Calculated properties

With PBEsol, we obtain for Mg3ZnHg2O6 (Pm) a transverse speed of sound in a polycrystal of 2.005 km/s and an elastic Debye temperature of 296.2 K.
With rigid-ion Morse (force field), we obtain for pyrochlore-type scandium disilicate a lowest optical phonon at the zone centre (negative if imaginary) of -82.60 cm⁻¹.
Calculations on Hg4SSeTe2 (I-42m, #121) (+2.4% strain applied along the [110] axis) with r2SCAN yield a calculated band gap of 0.00 eV.
Calculations on YCuMnGe2 (I-4m2) with HSE06 (remark: doubtful) yield a lowest optical phonon at the zone centre (negative if imaginary) of 91.77 cm⁻¹.
Calculations on CuNi2Nb (P4/mmm, #123) (keeping the NbIr2Cu lattice) with PBEsol (remark: without LO-TO splitting) yield a highest zone-center phonon of 159 cm-1.
With r2SCAN, we obtain for SnS2 (Pna21) a lowest optical phonon at the zone centre (negative if imaginary) of 46.03 cm⁻¹, a mean lattice thermal conductivity at 300 K of 1.287 W/(m K) and a mean lattice thermal conductivity at 300 K with a single isotope of each element of 1.297 W/(m K). In experiments on SnS2 (P-3m1), the thermal conductivity is 3.45 W/(m K) (nanostructure, 16 nm, in the basal plane, 295 K, microfabricated thermoelectric measurement platform).
With HSE06, we obtain for Ni3Sb (I4/mmm, #139) a bulk modulus of 187 GPa.
Calculations on InHgCsBr6 (P312, #149) with PET-MAD-S 1.6 (machine-learned potential) yield an elastic constant C44 of 6.92 GPa, a Poisson's ratio (Hill average) of 0.359, a longitudinal speed of sound in a polycrystal of 2.403 km/s, a transverse speed of sound in a polycrystal of 1.126 km/s and an elastic Debye temperature of 110.4 K.
With PBEsol, we obtain for La3ScO (Pm-3m) a lowest optical phonon at the zone centre (negative if imaginary) of 84.98 cm⁻¹, an electron-phonon coupling constant λ of 0.443 and an electrons' mean free path at 300 K of 5.385 nm.
Calculations on AlZr2N (R3m, #160) with vdW-DF2 yield a volume of 17.5 Å³/atom.
With SevenNet-0 (machine-learned potential), we obtain for cubic aluminum phosphide (under biaxial strain of +1% in the (110) plane) an energy relative to the unstrained cell of 1.811 meV/atom and a mean in-plane stress, positive in tension of 1.409 GPa.
With r2SCAN+rVV10, we obtain for Rh4Cr (I4/m, #87) a density of states within about 0.2 eV of the Fermi level of 0.948 states/eV per atom, a spin polarisation near the Fermi level of 24.46 % and a largest spin moment on one atom of 2.837 μB.
With r2SCAN, we obtain for RuCoNbSi2 (I-4m2, #119) (keeping the NbCoNiSi2 lattice) a mean distance to the nearest neighbour of 2.347 Å and a mean distance from the Ru site to its 4 nearest neighbours of 2.238 Å.
Calculations on SnSiO4 (I-4, #82) (at 2.5 gigapascals) with HSE06 yield a calculated band gap of 5.25 eV.
With DD-r2SCANH+SOC, we obtain for Li2Rb2TeSe (Imma, #74) (+2% strain along [001], no Poisson relaxation) a calculated band gap of 3.78 eV.
Calculations on InCaP (P3m1, #156) with PBEsol (remark: doubtful) yield a static dielectric constant of 17.2.
With PBEsol, we obtain for InAl3P3Sb (P3m1) a lowest optical phonon at the zone centre (negative if imaginary) of 45.61 cm⁻¹.
Calculations on PbOs2Ti (Fm-3m, #225) with HISS (remark: doubtful) yield a calculated band gap of 0.76 eV.
With HSE06, we obtain for zinc-blende cadmium selenide a volume of 29.0 Å³/atom. In experiments on CdSe (P63mc), the volume is 28.05 Å³/atom (diffraction).
Calculations on CdBa2Te2F2 (P-4m2, #115) (keeping the Ba2ZnTe2F2 lattice) with SevenNet-0 (machine-learned potential) (remark: without LO-TO splitting) yield a highest zone-center phonon of 251 cm-1.
With LDA, we obtain for rhombohedral antimony (R-3m, #166) (remark: without LO-TO splitting) a highest zone-center phonon of 148 cm-1. Experimentally, it has a highest zone-centre phonon of 150.1 cm⁻¹ (rhombohedral beta-antimony, Raman microscopy).
With SevenNet-l3i5 (machine-learned potential), we obtain for scandium(III) selenide (Pnma, #62) a lowest optical phonon at the zone centre (negative if imaginary) of 43.94 cm⁻¹.
Calculations on Cu4CdCaO6 (Pmm2, #25) (under biaxial strain of +3% in the (100) plane) with HSE12s yield a density of states within about 0.4 eV of the Fermi level of 0.214 states/eV per atom, an energy relative to the unstrained cell of 7.849 meV/atom and a mean in-plane stress, positive in tension of 3.399 GPa.
Calculations on polar orthorhombic hafnium oxide (Pca21, #29) with PBEsol yield a lowest optical phonon at the zone centre (negative if imaginary) of 120.0 cm⁻¹, a mean lattice thermal conductivity at 300 K of 11.11 W/(m K) and a mean lattice thermal conductivity at 300 K with a single isotope of each element of 11.14 W/(m K). Experiment gives HfO2 (phase not stated) a thermal conductivity of 1.14 W/(m K) (298 to 698 K).
With SG4, we obtain for Zn3Zr2Ge (Pmm2, #25) a volume of 16.6 Å³/atom.
Calculations on Ca3SrS4 (R-3m, #166) with PBEsol yield an electron effective mass of 0.40 m_e.
Calculations on CuSr2 (I4/mmm, #139) with r2SCAN yield a volume of 35.1 Å³/atom.
With HSE12s, we obtain for AlGaIn2N4 (P-42m, #111) (biaxially strained by -3% in the (001) plane, cell otherwise fixed) a calculated smallest direct gap of 2.312 eV.
With r2SCAN+rVV10, we obtain for Sc2P (P4/nmm, #129) a density of states within about 0.2 eV of the Fermi level of 0.710 states/eV per atom.
With PET-OMat-S (machine-learned potential), we obtain for Hg4BeSSe4 (R3m, #160) an elastic constant C44 of 15.72 GPa, a Poisson's ratio (Hill average) of 0.355, a longitudinal speed of sound in a polycrystal of 3.060 km/s, a transverse speed of sound in a polycrystal of 1.450 km/s and an elastic Debye temperature of 161.5 K.
Calculations on Hg3CdS2Se2 (Cmm2) with Stillinger-Weber (force field) yield a shear modulus (Hill average) of 24.56 GPa, a Young's modulus (Hill average) of 64.67 GPa, a Poisson's ratio (Hill average) of 0.317, a longitudinal speed of sound in a polycrystal of 3.532 km/s, a transverse speed of sound in a polycrystal of 1.830 km/s and an elastic Debye temperature of 204.6 K.
With r2SCAN, we obtain for Zn2Hg2Se3Te (P-4m2, #115) (remark: doubtful: the gap is so narrow that the bands may be crossed or inverted) a calculated band gap of 0.11 eV.